At the r2SCAN+rVV10 level, K3BiS3 (space group P213) shows a mean Bader charge (K) of 0.81 e, a mean Bader charge (Bi) of 1.07 e and a mean Bader charge (S) of -1.16 e.
According to r²SCAN, Sc5Ir2In4 (space group No. 55) has a nearest neighbours (Sc–Ir) of 2.64 Å, a nearest neighbours (Ir–In) of 2.89 Å and a nearest neighbours (Sc–In) of 3.05 Å.
As measured, C4H14O6P2Sn (P21/c) has a volume of 10.23 Å³/atom (150 K, diffraction). At the r2SCAN+rVV10 level, C4H14O6P2Sn (space group No. 14) shows a volume of 10 Å³/atom.
According to r²SCAN, ZrMn6Ga2Sn4 (space group No. 191) has a nearest neighbours (Mn–Ga) of 2.69 Å, a nearest neighbours (Mn–Sn) of 2.78 Å and a nearest neighbours (Zr–Sn) of 2.98 Å.
According to r²SCAN, Sc2CoRhGa4 (space group No. 38) has an electrons per atom (filled shells, Ga 4s) of 1.1, a band centre from the Fermi level (filled shells, Ga 4s) of -6.84 eV, an electrons per atom (filled shells, Ga 4p) of 2.3 and a band centre from the Fermi level (filled shells, Ga 4p) of -3.18 eV.
At the r²SCAN level, Mg2CdPuO6 (space group R3) shows a formation energy of -2.5 eV/atom.
At the r²SCAN level, LiSr2ReN4 (space group P21/m) shows a mean Bader basin volume (Li) of 3.3 Å³, a mean Bader basin volume (Sr) of 17.0 Å³, a mean Bader basin volume (Re) of 12.3 Å³ and a mean Bader basin volume (N) of 17.4 Å³.
At the r²SCAN level, Sc5Ru4Pt (space group No. 123) shows a mean Bader charge (Sc) of 1.51 e, a mean Bader charge (Ru) of -1.50 e and a mean Bader charge (Pt) of -1.55 e.
According to r²SCAN, GdRh2Si2 (space group No. 139) has a resistivity times mean free path along worst axis of 31.9 ×10⁻¹⁶ Ω m².
At the r²SCAN level, ZnGe(SO4)3 (space group No. 161) shows a mean electron effective mass of 0.47 m_e.
At the r²SCAN level, GdZnTl (space group No. 194) shows a sizes of spin moments (with spin-orbit coupling, Gd) of 7.23 μB and a net spin moment (with spin-orbit coupling) of 7.42 μB per formula unit.
At the r²SCAN level, NbNi9As2 (space group No. 123) shows a unscreened plasma energy of free electrons of 2.59 eV, a least unscreened plasma energy over polarisations of 2.08 eV, a lowest plasmon of 17.81 eV, a plasmonic quality −ε1/ε2 at 633 nm of 0.11, a sunlight absorbed by an opaque piece of 38 % and a daylight through a 10 nm film of 18 %.
According to r²SCAN, Pd7AsP2 (space group No. 139) has a width of hyperbolic range of 0.05 eV and a mean interband ε2 from 800 to 2500 nm of 48.
At the r²SCAN level, Sc6CuIn2 (space group No. 189) shows a net magnetic moment of 0.4 μB/atom.
According to r2SCAN+rVV10 shifted to the HSE06 gap, C13H22O3 (space group No. 4) has an onset of direct absorption at 1 per μm of 6.40 eV, a calculated onset above band gap of 0.04 eV, an onset of direct absorption at 10 per μm of 7.39 eV, a direct absorption at 589 nm of 0.00 per μm and an efficiency of an ideal solar cell 0.5 μm thick by direct absorption of 0.0 %.
In the lab, ReB2 (P63/mmc) shows a C11 of 674 GPa (hexagonal ReB2 type, 295 K, resonant ultrasound spectroscopy), a C12 of 192 GPa (hexagonal ReB2 type, 295 K, resonant ultrasound spectroscopy), a C13 of 185 GPa (295 K, resonant ultrasound spectroscopy), a C33 of 1023 GPa (hexagonal ReB2 type, 295 K, resonant ultrasound spectroscopy) and a C44 of 269 GPa (hexagonal ReB2 type, 295 K, resonant ultrasound spectroscopy). At the r²SCAN level, hexagonal ReB2 (space group P63/mmc) shows an elastic constant (C11) of 674 GPa, an elastic constant (C12) of 159 GPa, an elastic constant (C13) of 126 GPa, an elastic constant (C33) of 1078 GPa and an elastic constant (C44) of 278 GPa.